Computed values

* MgGa2 (Imma): PBEsol formation energy -0.1 eV/atom; vs measured: MgGa2 (phase not stated): formation enthalpy -27.72 kJ/mol (derived from measured fusion and liquid mixing enthalpies, fusion and mixing calorimetry)
* L12 MgAl3: r2SCAN formation energy 0.0 eV/atom
* defect chalcopyrite CdIn2Te4: HISS theoretical band gap by HISS 1.95 eV, theoretical excess of the least direct gap over the band gap by HISS 0.00 eV; vs measured: band gap 1.2 eV (295 K, photocurrent spectroscopy)
* ReTc3 (P-6m2): linear response in PBEsol electron-phonon coupling λ 0.67
* rhombohedral SrTaN2 (R-3m, No. 166): linear response in PBEsol electron-phonon coupling λ 0.79
* tetragonal ordered Ge0.5Si0.5O2 (P-421m, No. 113): r2SCAN density-of-states mass of the electrons 0.54 mₑ, electron mass in the lightest direction 0.53 mₑ, electron mass in the heaviest direction 0.57 mₑ, electrons' distance to the next band at their edge 2.07 eV, density-of-states mass of the holes 6.01 mₑ, hole mass in the lightest direction 2.73 mₑ
* trigonal TiTa2C2 (P-3m1, No. 164): r2SCAN density 11.56 g/cm³, cohesive energy 7.90 eV/atom, states at Fermi level 0.396 per eV per atom
* cubic BaZrO3: PBEsol, of the electrons alone, at long wavelengths refractive index 2.221, birefringence 0.000
* tetragonal ThAu2Ga2 (I4/mmm, No. 139), element: Au: PBEsol, harmonic root-mean-square displacement of Au along one axis at 298 K by PBEsol 0.122 Å
* hexagonal KBaSb (P63/mmc, No. 194): r²SCAN+rVV10 density 4.32 g/cm³, cohesive energy 3.01 eV/atom
* rhombohedral SrSn2As2 (R-3m, No. 166): vdW-DF-cx density 5.77 g/cm³, states at Fermi level 0.03 per eV per atom
* monoclinic BiSbCl4 (P21, No. 4): the Bethe-Salpeter equation (on r²SCAN's bands) binding energy of the lowest singlet exciton by the Bethe-Salpeter equation 0.279 eV
* cubic AlPO4 (I-43d, No. 220): HSE06, on the structure from r²SCAN+rVV10 electronic permittivity in HSE06 2.10; vs measured: AlPO4 (P3221): electronic permittivity 2.35 (along c, optical value quoted from Weber's handbook)
* trigonal HfSe2 (P-3m1, No. 164), temperature: 300: Boltzmann equation in PET-MAD (on a structure that the potential relaxed and DFT didn't) mean lattice thermal conductivity at 300 K by the Boltzmann equation in a learned potential 6.10 W/(m K), lattice thermal conductivity in its best direction at 300 K by the Boltzmann equation in a learned potential 8.80 W/(m K), lattice thermal conductivity in its worst direction at 300 K by the Boltzmann equation in a learned potential 0.70 W/(m K), ratio of the best direction's lattice thermal conductivity to the worst's at 300 K by the Boltzmann equation in a learned potential 11.83, mean lattice thermal conductivity with one isotope of each element at 300 K by the Boltzmann equation in a learned potential 6.20 W/(m K), mean width of the phonons, as a share of their frequency, at 300 K by the Boltzmann equation in a learned potential 3.3 %
* tetragonal CaTcRuP2 (I-4m2, No. 119): r2SCAN formation energy -1.0 eV/atom
* orthorhombic NaAsTe2 (Ccc2, No. 37): r²SCAN+rVV10 net magnetic moment 0.0 μB/atom
* rhombohedral BiNb2S4 (R-3m, No. 166): r2SCAN volume 21 Å³/atom
* rhombohedral Li3BiSe2Br2 (R-3m, No. 166): r²SCAN+D4 volume 22 Å³/atom
* rhombohedral NbC (R-3m, No. 166): r2SCAN volume 11 Å³/atom; vs measured: NbC (Fm-3m): volume 11.16 Å³/atom (diffraction)
* tetragonal Sc2TcH2 (I4/mmm, No. 139): r2SCAN formation energy -0.4 eV/atom
* trigonal ReBe2B (P-3m1, No. 164): PBEsol density 9.43 g/cm³, states at Fermi level 0.38 per eV per atom
* monoclinic Zr2SeS2 (C2/m, No. 12): r²SCAN, from the optical spectrum plasma energy of the free electrons 4.06 eV
* rhombohedral GaGeSe (R-3m, No. 166): r²SCAN+rVV10 theoretical band gap 0.6 eV
* ScHfTi2N4 (P4/mmm): r²SCAN, for the best-conducting or the mean polarisation energy of the lowest plasmon for the best-conducting or the mean polarisation 2.46 eV